{"formula": "FeCuSbAs", "sg": "P3m1", "xc": "DFT-PBEsol", "calculated band gap [eV]": 0.0}
{"formula": "bayerite (H3AlO3)", "case": "-3% equibiaxial strain in (100)", "xc": "PBE0@PBE", "calculated band gap [eV]": 8.5}
{"formula": "LiCuCl2", "sg": "P4/mmm", "xc": "optB88-vdW", "calculated band gap [eV]": 0.3}
{"formula": "w-boron nitride", "xc": "WC", "calculated band gap [eV]": 5.0, "experimental value": "BN (hexagonal, P63/mmc): band gap = 6.4 eV (approximate)"}
{"formula": "LuYO3", "sg": "P3m1", "xc": "MS2", "calculated band gap [eV]": 4.4}
{"formula": "β-tin silicon", "sg": "I41/amd", "xc": "revPBE+D3(BJ)", "calculated band gap [eV]": 0.0, "experimental value": "Si (Fd-3m): band gap = 1.17 eV (0 K)"}
{"formula": "BaCaHf2O6", "sg": "P4/mmm", "xc": "B3LYP", "calculated band gap [eV]": 5.5}
{"formula": "hafnium diselenide", "case": "free-standing 2D crystal", "xc": "DFT-PBE", "calculated band gap [eV]": 0.6}
{"formula": "Ti2TaPd3Si3", "sg": "Amm2", "case": "sheared by +1.5% between the [010] and [100] axes", "xc": "SCAN", "calculated band gap [eV]": 0.0}
{"formula": "RuNiSi4", "sg": "R-3m", "xc": "AM05", "calculated band gap [eV]": 0.0}
{"formula": "α-sodium hydroxide", "sg": "Cmcm", "case": "under 1.5 GPa", "xc": "HSE06@PBE", "calculated band gap [eV]": 4.8}
{"formula": "HfZrTi2O8", "sg": "P-4m2", "xc": "DFT-r2SCAN", "calculated band gap [eV]": 2.8}
{"formula": "Na2CuF4", "sg": "P21/c", "case": "+1.5% equibiaxial strain in (100)", "xc": "DFT-PBE", "calculated band gap [eV]": 1.1}
{"formula": "YScTa2O8", "sg": "C2", "case": "+1.5% equibiaxial strain in (001)", "xc": "DFT-PBE", "calculated band gap [eV]": 3.8}
{"formula": "GeCSi6", "sg": "Cm", "case": "-3.6% equibiaxial strain in (100)", "xc": "optB88-vdW", "calculated band gap [eV]": 0.0}
{"formula": "SnZn3Te4", "sg": "P4/mmm", "xc": "DFT-r2SCAN", "calculated band gap [eV]": 0.0}
{"formula": "ordered Cd0.25Zn0.75Te", "sg": "P-43m", "xc": "DFT-PBE", "calculated band gap [eV]": 1.1}
{"formula": "wurtzite aluminum nitride", "sg": "P63mc", "case": "+1% biaxial strain parallel to (10-10), zero out-of-plane strain", "xc": "GW (G0W0 from PBE)", "calculated band gap [eV]": 5.4, "experimental value": "unstrained AlN (2H, P63mc): band gap = 6.2 eV (direct)"}
{"formula": "Tl2SbBi", "sg": "P-4m2", "xc": "DFT-PBE", "calculated band gap [eV]": 0.0}
{"formula": "magnesium tin nitride", "sg": "P3m1", "xc": "B3LYP", "calculated band gap [eV]": 1.1, "experimental value": "MgSnN2 (alloy, Fm-3m): band gap = 2.3 eV"}
{"formula": "ordered In0.5Ga0.5P", "sg": "Fdd2", "xc": "PW91", "calculated band gap [eV]": 1.2, "experimental value": "In0.5Ga0.5P (phase not stated): band gap = 1.83 eV (p-type layer in tandem cell)"}
{"formula": "germania", "sg": "I41/amd", "xc": "DFT-PBE", "calculated band gap [eV]": 2.4, "experimental value": "GeO2 (rutile, P42/mnm): band gap = 4.68 eV (10 K, optical absorption)"}
{"formula": "Si4C3", "sg": "R-3m", "xc": "DFT-PBEsol", "calculated band gap [eV]": 0.0}
{"formula": "AgBiCr2O8", "sg": "I-4", "xc": "DFT-HSE06", "calculated band gap [eV]": 2.3}
{"formula": "Ge2HfSnO6", "sg": "I4mm", "case": "under 6 GPa", "xc": "DFT (LDA)", "calculated band gap [eV]": 1.5}
{"formula": "NbS2Cl2", "sg": "C2/m", "case": "-0.8% uniaxial strain along [100]", "xc": "r²SCAN+D3(BJ)", "calculated band gap [eV]": 1.7, "experimental value": "unstrained NbS2Cl2 (C2/m): band gap = 1.89 eV (single crystal, 298 K, indirect, optical absorption)"}
{"formula": "ZnSc2O4", "sg": "Fd-3m", "xc": "DFT-PBEsol", "calculated band gap [eV]": 3.1}
{"formula": "BiSbTe3", "case": "sheet", "xc": "PBEsol+D3(BJ)", "calculated band gap [eV]": 0.9}
{"formula": "FeCoCu", "sg": "P3m1", "xc": "WC", "calculated band gap [eV]": 0.0}
{"formula": "HfZrSi2O8", "sg": "Pm", "case": "keeping the HfZrTi2O8 lattice", "xc": "RPBE", "calculated band gap [eV]": 4.1}
{"formula": "WReO6", "case": "free-standing 2D crystal", "xc": "DFT-PBEsol", "calculated band gap [eV]": 0.0}
{"formula": "HgCdSeTe", "sg": "P3m1", "case": "keeping the HgZnSeTe lattice", "xc": "PBE0", "calculated band gap [eV]": 1.3}